{"compound": "Al2 In1 N7 Sc4", "space_group": "Cm, #8", "system": "neutral indium antisite on the scandium site (site 1 of 4), 42-site supercell", "method": "r²SCAN+rVV10", "computed width of the largest electronic gap close to E_F [eV]": 1.521, "computed gap between the highest occupied and lowest unoccupied levels [eV]": 1.521}
{"compound": "BaAl2S4", "space_group": "I422", "system": "(100) surface, 3.8 Å film", "method": "r²SCAN+D4", "γ_surf [J m⁻²]": 0.36}
{"compound": "CaTiN2", "space_group": "Pmmn", "system": "P substituting for N (6-fold site), 1 in 16", "method": "BLYP", "remark": "doubtful: it includes the strain energy of another functional's geometry", "ΔE_sub [eV]": 1.47}
{"compound": "Cu1 Fe1 Pd2 (110) surface", "space_group": "P4/mmm, #123", "system": "film thickness 3.8 Å", "method": "GGA-PBEsol", "total magnetic moment per atom [Bohr magnetons per atom]": 0.97}
{"compound": "ordered W0.25Mo0.75SSe", "space_group": "Imm2, #44", "system": "arsenic substituting for sulfur (next to 2 Mo and 1 W), 6.25% As doping", "method": "r²SCAN+rVV10", "a [Å]": 3.250, "b [Å]": 25.54, "length of lattice vector c [Å]": 5.621, "mean dopant–neighbour distance over the 3 closest atoms [Å]": 2.534, "ΔV_atom/V_atom [%]": -0.239}
{"compound": "Ba1 C2 F2 O6 Pb2", "space_group": "R-3m, #166", "observed": "volume 14.03 Å³/atom (293 K, diffraction)", "method": "r²SCAN+rVV10", "average volume per atom [Å3/atom]": 13.6}
{"compound": "Sr2CoCuP2", "space_group": "P-6m2", "system": "(11-20) surface, 7.8 Å film", "method": "MS1", "total magnetic moment per atom [Bohr magnetons per atom]": 0.33}
{"compound": "Ge1 Mo1 Zr1 (001) surface", "space_group": "Pnma, #62", "system": "film thickness 12.4 Å", "method": "vdW-DF2", "work function φ [eV]": 3.91}
{"compound": "Ag3 Pd1 Sc4", "space_group": "P4/mmm, #123", "method": "GGA-PBEsol", "elastic stiffness constant C33 [GPa]": 123.2, "elastic stiffness constant C44 [GPa]": 46.13, "Poisson's ratio (Voigt–Reuss–Hill average)": 0.346, "polycrystalline longitudinal sound velocity [km/s]": 4.634, "transverse wave speed c_T in a polycrystalline solid [km/s]": 2.246, "θ_D from elastic constants [K]": 282.3}
{"compound": "Hg3 S1 Se2", "space_group": "Cmc2_1, #36", "method": "BLYP", "computed bandgap energy [eV]": 0.00}
{"compound": "CaC6", "space_group": "P63/mmc", "system": "La substituting for Ca, 1 in 8", "method": "HISS+SOC", "mean density of states in a window of roughly ±0.4 eV centred on E_F [states/eV per atom]": 0.166}
{"compound": "Ge2 Pd6 S1", "space_group": "P-62m, #189", "method": "HSE12s", "mean density of states in a window of roughly ±0.2 eV centred on E_F [states/eV per atom]": 0.293}
{"compound": "Cd2HgTe3", "space_group": "Pmn21", "system": "In substituting for Cd (site 1 of 2), 1 in 8", "method": "TASK", "computed width of the largest electronic gap close to E_F [eV]": 0.582, "computed gap between the highest occupied and lowest unoccupied levels [eV]": 0.000}
{"compound": "CaPt3PdB", "space_group": "P6/mmm", "method": "PET-OMat-S (machine-learned potential)", "elastic stiffness constant C44 [GPa]": 41.87, "Poisson's ratio (Voigt–Reuss–Hill average)": 0.328}
{"compound": "Ag1 Bi2 Pd9", "space_group": "P4/mmm, #123", "system": "gold substituting for palladium (site 2 of 4), substituted fraction x = 1/18", "method": "HSE12", "mean density of states in a window of roughly ±0.4 eV centred on E_F [states/eV per atom]": 0.259}
{"compound": "Br3 Cl3 K2 S1", "space_group": "Fmm2, #42", "method": "WC", "average volume per atom [Å3/atom]": 27.3}
{"compound": "ordered Mg0.25Zn0.75Se0.75Te0.25", "space_group": "Amm2, #38", "system": "neutral magnesium vacancy defect, 32-site supercell", "method": "HSE06", "computed width of the largest electronic gap close to E_F [eV]": 2.266, "computed gap between the highest occupied and lowest unoccupied levels [eV]": 0.000}
{"compound": "Co12 Mo2 Ti1 W1", "space_group": "P-6m2, #187", "system": "lead substituting for molybdenum, substituted fraction x = 1/6", "method": "optB88-vdW", "mean density of states in a window of roughly ±0.4 eV centred on E_F [states/eV per atom]": 1.045}
{"compound": "ordered Mg0.2Zn0.8Se (100) surface", "space_group": "I-4, #82", "system": "film thickness 4.5 Å", "method": "HSE06", "computed bandgap energy [eV]": 3.02}
{"compound": "Mo1 Pt1 S6 Sn1", "space_group": "P312, #149", "system": "sheet, 2 layers thick", "method": "HSE06", "computed bandgap energy [eV]": 0.45}
{"compound": "Au1 Ga1 Sc1", "space_group": "P-6m2, #187", "system": "mercury substituting for gallium, substituted fraction x = 1/12", "method": "GGA-PBEsol", "mean density of states in a window of roughly ±0.4 eV centred on E_F [states/eV per atom]": 0.525}
{"compound": "Sb2OSSe", "space_group": "C2/m", "method": "MACE-MPA-0+D3(BJ) (machine-learned potential)", "G_VRH [GPa]": 15.80, "Young's modulus E in the Hill approximation [GPa]": 40.48, "Poisson's ratio (Voigt–Reuss–Hill average)": 0.281}
{"compound": "Ta2GaC MAX phase", "space_group": "P6_3/mmc, #194", "system": "arsenic substituting for gallium, substituted fraction x = 1/8", "method": "r²SCAN+rVV10", "mean density of states in a window of roughly ±0.4 eV centred on E_F [states/eV per atom]": 0.367}
{"compound": "RhCoZnAl", "space_group": "F-43m", "system": "(110) surface, 6.2 Å film", "method": "LDA", "remark": "doubtful: it includes the strain energy of another functional's geometry", "γ_surf [J m⁻²]": 2.62}
{"compound": "Ta2Pt3S2Se8", "space_group": "P-1", "system": "Bi substituting for Ta, 1 in 4", "method": "rVV10", "ΔE_sub [eV]": 2.16}
{"compound": "Ca2 O3 Zn1", "space_group": "Immm, #71", "method": "LDA+U", "remark": "without LO-TO splitting", "highest optical phonon frequency at Γ [cm⁻¹]": 482}
{"compound": "Ag1 As2 Cs1 Si1", "space_group": "C2/m, #12", "system": "neutral arsenic vacancy defect, 30-site supercell", "method": "r²SCAN", "mean radial displacement of the defect's first coordination shell (positive outward) [Å]": -0.418, "greatest distance moved by any host atom [Å]": 1.038}
{"compound": "paramontroseite vanadium dioxide (100) surface", "space_group": "Pnma, #62", "system": "film thickness 4.6 Å", "method": "PBEsol+DMFT", "largest long-lived d-shell local moment in the paramagnetic state [μB]": 0.684, "largest unscreened (instantaneous) d-shell local moment [μB]": 1.600, "quasiparticle mass renormalisation": 2.026}
{"compound": "Cu3 Hf1 Zr1", "space_group": "Cmcm, #63", "method": "PET-MAD-S 1.6 (machine-learned potential)", "softest optical mode frequency at q = 0 (negative if unstable) [cm⁻¹]": 45.17}
{"compound": "ordered CdSnAs0.5Sb1.5", "space_group": "C2, #5", "method": "r²SCAN", "a [Å]": 14.20, "b [Å]": 6.485, "length of lattice vector c [Å]": 6.452}
{"compound": "Cu1 Mg5 Rh6", "space_group": "Immm, #71", "method": "GGA-PBEsol", "bulk modulus B [GPa]": 138}
{"compound": "LaPdGa", "space_group": "P31m", "system": "In substituting for Ga, 1 in 9", "method": "r²SCAN", "ΔE_sub [eV]": 0.07}